First-principles data

Task: estimate the PBEsol result for Pd6GeSi2 [P-62m].
Answer: formation energy -0.68 eV/atom

Q: What does rSCAN give for orthorhombic KBiRu<sub>2</sub>O<sub>6</sub> [Imm2, orthorhombic]?
A: The net magnetic moment is 0.40 μB/atom.

Q: What does AM05 give for Ga2AlAs3 [I-4m2]?
A: The volume is 22.9 Å³/atom.

Task: estimate the HSE06@PBE result for orthorhombic CsO [Immm, orthorhombic].
Answer: computed band gap 3.28 eV

In the lab, unstrained SiO2 (C2221) shows a volume of 15.08 Å³/atom (diffraction).
Q: What does PBE give for orthorhombic tridymite (SiO<sub>2</sub>) [C222<sub>1</sub>, orthorhombic] (uniaxial strain ε = +0.75% along [100])?
A: The volume is 15.8 Å³/atom.

Q: What does optB86b-vdW give for B2 CoAl [Pm-3m]?
A: The volume is 11.4 Å³/atom.

Task: estimate the r2SCAN result for orthorhombic Hf<sub>2</sub>ZrSiO<sub>8</sub> [C222, orthorhombic] (with the lattice vectors of Hf<sub>2</sub>ZrTiO<sub>8</sub>).
Answer: computed smallest direct gap 4.467 eV

As measured, unstrained CuSe (P63/mmc) has a density of 5.99 g/cm³ (298 K).
Q: What does PBE+D3(BJ) give for tetragonal CuSe [P4/nmm, tetragonal] (uniaxial strain ε = -0.8% along [110])?
A: The lattice constant a is 3.700 Å, the lattice constant c is 5.249 Å, the density is 6.588 g/cm³, the mean distance to the nearest neighbour is 2.425 Å, the shortest distance from Cu to its first shell of neighbours is 2.425 Å and the longest distance from Cu to its first shell of neighbours is 2.630 Å.